Tl2Cd2(SO4)3 in P213
functional: DFT (LDA)
volume per atom: 14.0 Å³ per atom
measured: volume = 14.69 Å³/atom (diffraction)

2-MnP4 in P-1
functional: r²SCAN0
volume per atom: 14.2 Å³ per atom
measured: volume = 14.61 Å³/atom (diffraction)

Heusler-type trimanganese silicide
functional: DFT (PBEsol)
volume per atom: 10.7 Å³ per atom
measured: volume = 11.71 Å³/atom (diffraction)

Na6Si3OS8 in P21/c
functional: AM05
volume per atom: 22.6 Å³ per atom

TaPt3 in P21/m
functional: revPBE+D3
volume per atom: 15.2 Å³ per atom
measured: volume = 15.35 Å³/atom (diffraction)

LaAuSb2 in P4/nmm
functional: HSEsol
volume per atom: 25.3 Å³ per atom
measured: volume = 25.66 Å³/atom (diffraction)

xenotime YPO4 in I41/amd
functional: rVV10
volume per atom: 12.3 Å³ per atom
measured: volume = 11.94 Å³/atom (diffraction)

PbCl2-type stannous chloride
functional: AM05
remark: it relaxed far from the starting structure
volume per atom: 45.0 Å³ per atom
measured: volume = 26.49 Å³/atom (diffraction)

triclinic niobium pentaiodide (NbI₅) in #2
functional: vdW-DF-cx
volume per atom: 37.1 Å³ per atom
measured: volume = 37.95 Å³/atom (diffraction)

Heusler Co₂MnSi in #225
functional: r²SCAN+D4
volume per atom: 10.8 Å³ per atom
measured: volume = 11.09 Å³/atom (diffraction)

wurtzite GaN in P63mc
functional: r²SCAN, at 300 K with vibrations
volume per atom: 11.5 Å³ per atom
measured: volume = 11.52 Å³/atom (diffraction)

Cs2AgBiCl6 double perovskite in Fm-3m
functional: revPBE
volume per atom: 35.1 Å³ per atom
measured: volume = 31.43 Å³/atom (293 K, diffraction)

uvarovite garnet Ca₃Cr₂Si₃O₁₂
functional: DFT (PBE)
volume per atom: 11.1 Å³ per atom
measured: volume = 10.79 Å³/atom (diffraction)

tetragonal red lead (Pb₃O₄) in #135
functional: HSEsol
volume per atom: 18.1 Å³ per atom
measured: volume = 18.20 Å³/atom (293 K, diffraction)

TlTiO(PO4) in Pna21
functional: PBE+D3
remark: D3 may have made this false
volume per atom: 14.3 Å³ per atom
measured: volume = 13.72 Å³/atom (293 K, diffraction)

triclinic potassium dimolybdate (K₂Mo₂O₇) in #2
functional: DFT (LDA)
volume per atom: 14.6 Å³ per atom
measured: volume = 15.79 Å³/atom (diffraction)

MnP-type iridium monosilicide in #62
functional: MACE-MPA-0 (a learned potential that was trained on PBE), at its own relaxed structure and not DFT's
volume per atom: 14.4 Å³ per atom
measured: volume = 13.99 Å³/atom (diffraction)

α-dysprosium(III) sulfide
functional: rVV10
volume per atom: 22.0 Å³ per atom
measured: volume = 21.40 Å³/atom (diffraction)

cubic neodymium hexaboride (NdB₆) in #221
functional: optB88-vdW
volume per atom: 10.1 Å³ per atom
measured: volume = 10.05 Å³/atom (diffraction)

AlOCl in Pmmn
functional: DFT (PBE)
volume per atom: 17.2 Å³ per atom
measured: volume = 16.71 Å³/atom (diffraction)

spinel Tm₂CdS₄
functional: HSEsol
volume per atom: 23.9 Å³ per atom

ilmenite-type magnesium metasilicate
functional: PBE+D3
volume per atom: 8.8 Å³ per atom
measured: volume = 8.75 Å³/atom (diffraction)

orthorhombic potassium sulfate (K₂SO₄) in #62
functional: AM05
volume per atom: 16.0 Å³ per atom
measured: volume = 15.36 Å³/atom (200 K, diffraction)

Ba9SrTi10O30 in P4
functional: r²SCANh
volume per atom: 12.8 Å³ per atom

tetragonal potassium bifluoride
functional: DFT (PBE)
volume per atom: 14.3 Å³ per atom
measured: volume = 13.68 Å³/atom (diffraction)

CaC2-type potassium superoxide
functional: DFT (PBEsol)
volume per atom: 16.3 Å³ per atom
measured: volume = 18.16 Å³/atom (diffraction)

monoclinic Pb₃BiV₃O₁₂ in #9
functional: r²SCAN0
volume per atom: 16.4 Å³ per atom

tetragonal sodium thioantimonate in #114
functional: hybrid DFT (HSE06)
volume per atom: 23.7 Å³ per atom
measured: volume = 23.39 Å³/atom (diffraction)

ilmenite nickel titanate in #148
functional: DFT (r2SCAN)
volume per atom: 10.0 Å³ per atom
measured: volume = 10.11 Å³/atom (diffraction)

tetragonal CsAuI3 perovskite in I4/mmm
functional: HSE06+D3
volume per atom: 39.4 Å³ per atom
measured: volume = 41.49 Å³/atom (297 K, diffraction)

orthorhombic RbSb in #19
functional: BEEF-vdW
volume per atom: 46.1 Å³ per atom
measured: volume = 42.17 Å³/atom (diffraction)

L12 Fe₃Pt
functional: AM05
volume per atom: 11.9 Å³ per atom
measured: volume = 12.97 Å³/atom (diffraction)